DFT results

CdAl2O4 in P-42m by DD-r2SCANH → calculated energy band gap 5.62 eV
trigonal Mg<sub>8</sub>SSe<sub>7</sub> in P3m1 by HSE06 → calculated energy band gap 3.72 eV
trigonal In<sub>4</sub>Ga<sub>2</sub>P<sub>5</sub>As in P3m1, uniaxial strain ∥ [1-100]: +4.5%, transverse dimensions constant by GW (G0W0 from HSE06) → calculated energy band gap 0.79 eV
Mg2GeSe4 in Fd-3m, +1.5% biaxial strain in the (001) plane by LC-ωPBE → calculated energy band gap 5.05 eV [measured: unstrained Mg2GeSe4 (orthorhombic, Pnma): band gap 2.02 eV (single crystal)]
monoclinic Ba<sub>2</sub>CaNbS<sub>6</sub> in C2/m by optPBE-vdW → calculated energy band gap 0.00 eV
tetragonal Pb<sub>2</sub>ZrTiN<sub>4</sub> in P4mm by r2SCANh → calculated energy band gap 1.25 eV
zinc telluride (ZnTe), +1.12% shear deformation between [110] and [001] by GLLB-SC → calculated energy band gap 1.81 eV [measured: unstrained ZnTe (F-43m): band gap 2.26 eV]
In2O3 in C2/m by HSE06 → calculated energy band gap 2.02 eV [measured: In2O3 (Ia-3): band gap 2.8 eV (indirect)]
orthorhombic SbInO<sub>3</sub> in Pnma, +2.4% shear deformation between [010] and [001] by HSE06 → calculated energy band gap 2.86 eV
rhombohedral Sc<sub>6</sub>WO<sub>12</sub> in R-3, uniaxial strain ∥ [1-100]: +2% by SCAN0 → calculated energy band gap 5.71 eV
HfTiPt2S8 in P2/m by HSE06+D3(BJ) → calculated energy band gap 1.24 eV
tetragonal AuAl<sub>8</sub> in I4/mmm, under biaxial strain of -0.75% in the (100) plane by WC → calculated energy band gap 0.00 eV